DFT results

Formula, Space group, System, Method, Remark, Result, measured
B11 TiAu, P4/nmm, -, PBE, -, average DOS within approximately ±0.2 eV of the Fermi level 0.546 states/eV per atom; Fermi velocity averaged over the Fermi surface 4.110 10⁵ m/s, -
WTiN, R3m, on the lattice of WMoN, r2SCAN, -, average DOS within approximately ±0.2 eV of the Fermi level 0.734 states/eV per atom; Fermi velocity averaged over the Fermi surface 3.181 10⁵ m/s; ħω_p (directional average) 4.412 eV; ab-plane unscreened plasma frequency 4.083 eV; c-axis Drude plasma frequency 5.004 eV; (ρλ)_avg over directions 9.123 10⁻¹⁶ Ω m², -
Ta, Im-3m, -, PBE, -, average DOS within approximately ±0.2 eV of the Fermi level 1.305 states/eV per atom; Fermi velocity averaged over the Fermi surface 6.111 10⁵ m/s; ħω_p (directional average) 9.081 eV; (ρλ)_avg over directions 4.137 10⁻¹⁶ Ω m², "plasma energy 7.2 eV (295 K, Drude fit)"
YAuGe, P63mc, -, r2SCAN+D3(BJ)-ATM+SOC, doubtful, average DOS within approximately ±0.2 eV of the Fermi level 0.126 states/eV per atom, -
alpha-Ti, P63/mmc, -3.6% biaxial strain in the (0001) plane, r2SCAN, -, average DOS within approximately ±0.2 eV of the Fermi level 0.894 states/eV per atom; ħω_p (directional average) 3.725 eV; ab-plane unscreened plasma frequency 3.545 eV; c-axis Drude plasma frequency 4.062 eV; (ρλ)_avg over directions 12.89 10⁻¹⁶ Ω m²; basal-plane ρλ 14.74 10⁻¹⁶ Ω m², unstrained Ti (P63/mmc): plasma energy 2.52 eV (Drude fit by eye to infrared optical constants)
tetragonal intermetallic NbPd3, "I4/mmm, No. 139", on the lattice of NbNi3, PBEsol, -, average DOS within approximately ±0.2 eV of the Fermi level 0.376 states/eV per atom; Fermi velocity averaged over the Fermi surface 5.494 10⁵ m/s, -
hexagonal osmium, "P6_3/mmc, No. 194", -, PBE, -, average DOS within approximately ±0.2 eV of the Fermi level 0.601 states/eV per atom; Fermi velocity averaged over the Fermi surface 7.664 10⁵ m/s, -
orthorhombic vanadium monoboride, "Cmcm, No. 63", on the lattice of NiB, PBEsol, -, average DOS within approximately ±0.2 eV of the Fermi level 0.245 states/eV per atom; Fermi velocity averaged over the Fermi surface 3.929 10⁵ m/s; ħω_p (directional average) 4.049 eV; (ρλ)_avg over directions 14.16 10⁻¹⁶ Ω m², -
tetragonal intermetallic HfRhCoAl, "P4mm, No. 99", -, PBE, -, average DOS within approximately ±0.2 eV of the Fermi level 0.563 states/eV per atom; Fermi velocity averaged over the Fermi surface 3.439 10⁵ m/s, -
tetragonal zirconium tantalum silicide ZrTaSi2, "P4/mmm, No. 123", -, PBE, -, average DOS within approximately ±0.2 eV of the Fermi level 0.522 states/eV per atom; Fermi velocity averaged over the Fermi surface 4.615 10⁵ m/s, -
D022 NbAl3, I4/mmm, at 5 GPa, LDA, -, average DOS within approximately ±0.2 eV of the Fermi level 0.128 states/eV per atom, -
orthorhombic intermetallic PtCu3, "Pmmm, No. 47", -, LDA, -, average DOS within approximately ±0.2 eV of the Fermi level 0.334 states/eV per atom; Fermi velocity averaged over the Fermi surface 7.037 10⁵ m/s; ħω_p (directional average) 6.590 eV; (ρλ)_avg over directions 9.243 10⁻¹⁶ Ω m², -
tetragonal VNb2CN2, "I4/mmm, No. 139", -, RPBE, -, average DOS within approximately ±0.2 eV of the Fermi level 0.533 states/eV per atom, -
cubic intermetallic AuGa2, "Fm-3m, No. 225", on the lattice of AuAl2, PBEsol, -, average DOS within approximately ±0.2 eV of the Fermi level 0.284 states/eV per atom; Fermi velocity averaged over the Fermi surface 11.44 10⁵ m/s; ħω_p (directional average) 7.664 eV; (ρλ)_avg over directions 10.65 10⁻¹⁶ Ω m², -
WC-type tantalum mononitride, -, "+4.5% uniaxial strain along [0001], other dimensions held", LDA, -, average DOS within approximately ±0.2 eV of the Fermi level 0.035 states/eV per atom; strain energy E_s 54.10 meV per atom; uniaxial stress σ (positive in tension) 35.71 GPa, -
hexagonal zirconium monotelluride, "P-6m2, No. 187", -, PBE, doubtful, average DOS within approximately ±0.2 eV of the Fermi level 0.163 states/eV per atom, -